Formula	Symmetry	lab value	Theory	Result
CsCl-type CsBr	Pm-3m	a = 4.286 Å (CsCl type, 298 K)	HSE06	a 4.357 Å
cobalt monoboride (CoB)	No. 62	a = 5.25, b = 3.042, c = 3.956 Å (powder X-ray diffraction, on the paper's own axes)	MS2	a 5.181 Å; b 3.025 Å; lattice parameter c 3.887 Å
antimony arsenide (SbAs)	No. 160	a = 4.066, c = 10.889 Å (single crystal, 295 K, single-crystal X-ray diffraction)	vdW-DF2	a 4.163 Å; lattice parameter c 13.167 Å
dirubidium carbonate (Rb2CO3)	No. 14	-	r2SCAN+rVV10	a 5.832 Å; b 10.072 Å; lattice parameter c 7.132 Å; β angle 99.56 degrees
bismuth oxyselenide (Bi2O2Se)	No. 139	a = 3.886, c = 12.207 Å (high-resolution X-ray diffraction)	PBE0	a 3.876 Å; lattice parameter c 12.243 Å
B2CsNbO6	No. 31	a = 7.527, b = 3.988, c = 9.717 Å (diffraction, on the paper's own axes)	r2SCAN0	a 7.534 Å; b 3.974 Å; lattice parameter c 9.720 Å
AlB2-type TiB2	P6/mmm	a = 3.03, c = 3.23 Å	r2SCAN+D3	a 3.012 Å; lattice parameter c 3.202 Å
B2 LaMg	-	a = 3.965 Å (CsCl type, 298 K)	r2SCAN	a 3.978 Å
cerium monosilicide (CeSi)	No. 62	a = 8.3, b = 3.955, c = 5.952 Å (diffraction, on the paper's own axes)	rVV10	a 8.246 Å; b 3.913 Å; lattice parameter c 5.920 Å
B3Ba6BiS12	No. 14	-	r2SCAN-L	a 12.954 Å; b 21.153 Å; lattice parameter c 8.457 Å; β angle 101.83 degrees
eulytine (bismuth orthosilicate)	-	a = 10.3 Å (eulytite, neutron diffraction)	HSEsol	a 10.234 Å
BiEuO9W2	No. 62	a = 32.295, b = 5.652, c = 3.985 Å (293 K, diffraction, on the paper's own axes)	optB88-vdW	a 32.736 Å; b 5.712 Å; lattice parameter c 3.983 Å
rock-salt SrTe	Fm-3m	a = 6.659 Å (powder, X-ray diffraction)	HSE06	a 6.696 Å
RbInS2	C2/c	a = 11.065, b = 11.064, c = 15.58 Å (single crystal, 153 K, single-crystal X-ray diffraction, on the paper's own axes)	BEEF-vdW	a 11.353 Å; b 11.353 Å; lattice parameter c 15.981 Å; β angle 100.25 degrees
L12 In3Yb	-	a = 4.616 Å (diffraction)	r2SCAN	a 4.604 Å
tetragonal sodium tetrathiophosphate	No. 114	a = 6.956, c = 7.088 Å (tetragonal, powder XRD)	r2SCAN-L	a 6.896 Å; lattice parameter c 7.068 Å
BaCuFTe	No. 129	a = 4.43, c = 9.371 Å (cell quoted from ICSD entry 245624)	vdW-DF3-opt2	a 4.414 Å; lattice parameter c 9.252 Å
lithium zinc nitride (LiZnN)	No. 216	a = 4.877 Å (C1_b, ordered)	HSE06+D3	a 4.791 Å
Be3Mn4Si3O12S	P-43n	a = 8.294 Å (helvine)	PBE0	a 8.281 Å
double perovskite AlCa2NbO6	-	a = 5.377, b = 5.416 Å (295 K, neutron powder diffraction, on the paper's own axes)	revPBE	a 5.435 Å; b 5.508 Å; lattice parameter c 9.434 Å; β angle 125.07 degrees
iron(II) orthogermanate (Fe2GeO4)	No. 227	a = 8.411 Å (spinel)	PBE+U	a 8.544 Å
A15 AuTi3	-	a = 5.1 Å (cP8)	revPBE+D3	a 4.993 Å
PRe2	No. 62	a = 5.54, b = 2.939, c = 10.04 Å (diffraction, on the paper's own axes)	optB88-vdW	a 5.572 Å; b 2.969 Å; lattice parameter c 10.149 Å
spinel CdEr2S4	-	a = 11.198 Å (spinel)	PBE+D3	a 11.094 Å